First-principles data

Measurements on undoped Bi1 O2 (monoclinic, C2/c) find an optical gap of 2.0 eV (powder, UV-Vis diffuse reflectance).
Q: What does DD-PBE0 give for Ru_Bi (6-fold site) in Bi1 O2 (space group P-1) (site fraction 1/12)?
A: The calculated max. energy gap near E_F is 1.657 eV, the calculated E_LUMO − E_HOMO is 1.657 eV, the total magnetization of the cell is 3 μ_B and the largest local spin magnetic moment μ_spin is 1.724 μ_B.

Task: estimate the r²SCAN result for Sn_Al (next to 4 As) in Al3 As3 In1 Sb1 (space group Pm) (site fraction 1/12).
Answer: calculated max. energy gap near E_F 0.836 eV and calculated E_LUMO − E_HOMO 0.000 eV

As measured, undoped Ag3AuSe2 (I4132) has a band gap of 0.9 eV (powder, diffuse reflectance).
Q: What does HSE06 give for P_Se in fischesserite (Ag₃AuSe₂) (site fraction 1/8)?
A: The calculated max. energy gap near E_F is 0.626 eV and the calculated E_LUMO − E_HOMO is 0.000 eV.

Task: estimate the HSE06 result for Sr_K in K2 Pt1 (space group Fm-3m) (site fraction 1/16).
Answer: calculated max. energy gap near E_F 1.752 eV and calculated E_LUMO − E_HOMO 0.000 eV

Q: What does PBEsol give for Lu_W (6-fold site) in La2 O9 W2 (space group P-1) (site fraction 1/4)?
A: The calculated max. energy gap near E_F is 2.564 eV and the calculated E_LUMO − E_HOMO is 0.000 eV.

Q: What does DD-RSH-CAM give for a neutral P vacancy (site 1 of 2) in Cd2P2O7 (space group P-1) (44-atom cell)?
A: The calculated max. energy gap near E_F is 5.817 eV, the calculated E_LUMO − E_HOMO is 5.817 eV, the total magnetization of the cell is 1 μ_B and the largest local spin magnetic moment μ_spin is 0.413 μ_B.

Q: What does PBEsol give for V_Zn⁰ (4-fold site) in O5 Sr2 Zn3 (space group Immm) (50-site supercell)?
A: The calculated max. energy gap near E_F is 0.974 eV and the calculated E_LUMO − E_HOMO is 0.000 eV.

Task: estimate the r2SCANh result for V_Al⁰ (site 3 of 3) in Al4 B1 Ga3 N8 (space group Cm) (32-site supercell) (remark: doubtful: the cell, or its vacuum, may be too small for this result).
Answer: calculated max. energy gap near E_F 2.260 eV, calculated E_LUMO − E_HOMO 1.324 eV, total magnetization of the cell 1 μ_B and largest local spin magnetic moment μ_spin 0.454 μ_B

Q: What does HISS give for a 2D sheet of Ga5 In1 Se5 Te1?
A: The calculated max. energy gap near E_F is 2.914 eV and the calculated E_LUMO − E_HOMO is 2.914 eV.

Task: estimate the WC result for monoclinic BaCO₃.
Answer: calculated max. energy gap near E_F 4.704 eV and calculated E_LUMO − E_HOMO 4.704 eV

Q: What does GFN1-xTB (tight binding) give for Hᵢ⁰ in C1 Si9 (space group I-4) (30-site supercell)?
A: The calculated max. energy gap near E_F is 0.856 eV and the calculated E_LUMO − E_HOMO is 0.000 eV.

In experiments on NiTiO3 (R-3), the ordered moment is 2.2 μB (trigonal, for Ni, 4.2 K).
Q: What does HSE06 give for ilmenite-type NiTiO₃ (remark: not the ground state)?
A: The calculated max. energy gap near E_F is 4.074 eV, the calculated E_LUMO − E_HOMO is 4.074 eV and the largest local spin magnetic moment μ_spin is 1.740 μ_B.